SnSi2 (space group I-4m2), (100) surface, 4.1 Å film, hydrogen-capped by GGA-PBEsol → calculated minimum direct band gap 1.296 eV
Br1 Pb1 S2 Sb1 (100) surface (space group C2/m), film thickness 20.5 Å by PBE0@PBE → calculated minimum direct band gap 2.115 eV
O6 Se1 Te1 (space group C2), atomically thin sheet, 1L by HSE06@PBE → calculated minimum direct band gap 4.669 eV
S1 Sb6 Se2 Te6 (space group Cm), atomically thin sheet, 1L by HSE06@PBE → calculated minimum direct band gap 1.256 eV
ordered GaTe0.5Se0.5 (space group Cm), atomically thin sheet, 1L by HSE06@PBE → calculated minimum direct band gap 2.145 eV; vs experimental value: GaTe0.5Se0.5 (alloy, monoclinic, C2/m): band gap 1.8 eV (nanostructure, photoluminescence)
S1 Te2 Zn3 (space group Cm) by GLLB-SC → calculated minimum direct band gap 1.192 eV
GeSc2Se2Te2 (space group Imm2), (100) surface, 8.3 Å film by HSE → calculated minimum direct band gap 0.993 eV
Ge2 N4 Sn1 (010) surface (space group P21/m), film thickness 6.4 Å by HSE06@PBE → calculated minimum direct band gap 1.690 eV